First-principles data

Crystal; Symmetry; Method; Remark; top zone-centre optical mode [1/cm]; measured
tetragonal WNpO6; I4/m; r²SCAN+U; without LO-TO splitting; 957; -
trigonal Ti3ZrZn4N8; P3m1; r²SCANh; without LO-TO splitting; 722; -
triclinic BaTiO4BF; P1; r²SCAN; without LO-TO splitting; 1248; -
rhombohedral In3ZnAsSe4; R3m; r²SCAN+rVV10; without LO-TO splitting; 238; -
monoclinic WO5Se; P2_1/m; r²SCAN+D4; without LO-TO splitting; 1030; -
tetragonal GaBe2LiO4; I-42m; r²SCAN; without LO-TO splitting; 776; -
rhombohedral TiFeBiSrO6; R3; r²SCAN+U; without LO-TO splitting; 759; -
K2Mg3Te4; P1; r²SCAN+rVV10; without LO-TO splitting; 310; -
trigonal MgBa2F6; P-3m1; r²SCAN0; without LO-TO splitting; 464; -
Ag3AsS4; Pmn21; r²SCANh; without LO-TO splitting; 403; -
monoclinic AuAgK2S2; C2/m; r²SCANh; without LO-TO splitting; 330; -
monoclinic MoB2O6; C2; HSE; without LO-TO splitting; 1480; -
Hg3CdGa2S2Cl6; P-1; HSEsol; without LO-TO splitting; 386; -
RbBaTiTaO6; P3m1; r²SCAN; without LO-TO splitting; 859; -
tetragonal sodium holmium tetrafluoride; I4_1/a; r²SCAN0; without LO-TO splitting; 491; -
chalcopyrite-type BeSiP2; -; r²SCAN; without LO-TO splitting; 595; -
LiCaCuSiS4; Pc; r²SCAN; without LO-TO splitting; 542; -
pseudobrookite iron(III) titanate; -; r²SCAN+U; without LO-TO splitting; 784; -
trigonal ZnMg3Ca2P4; P-3m1; r²SCANh; without LO-TO splitting; 367; -
hexagonal BaN3F; P6_3/mmc; HSE; without LO-TO splitting; 2281; -
monoclinic V3Cr2AlO12; C2/m; r²SCAN+U; without LO-TO splitting; 959; -
monoclinic KNa5P2O8; P2_1; r²SCAN; without LO-TO splitting; 1073; -
trigonal Be2NaK3F8; P-3m1; r²SCAN; without LO-TO splitting; 941; -
YFeO3; R3c; r²SCAN+U; without LO-TO splitting; 658; -
tetragonal BeZnGe2N4; I-4; r²SCAN; without LO-TO splitting; 765; -
monoclinic VNbTiO6; P2_1; r²SCAN; without LO-TO splitting; 804; -
tetragonal NiBa4O5; P4/nmm; r²SCAN+U; without LO-TO splitting; 512; -
Zr3GeO8; I-42m; r²SCAN; without LO-TO splitting; 763; -
galena (lead monosulfide); -; HSEsol; without LO-TO splitting; 59; highest zone-centre phonon = 65.04 cm⁻¹ (300 K, zone-centre TO phonon)
SrC2N4H2; C2/c; r²SCANh; without LO-TO splitting; 3469; -
monoclinic AuAgICl; Cc; HSEsol; without LO-TO splitting; 313; -
tetragonal TiZr2GeO8; I-42m; r²SCAN; without LO-TO splitting; 766; -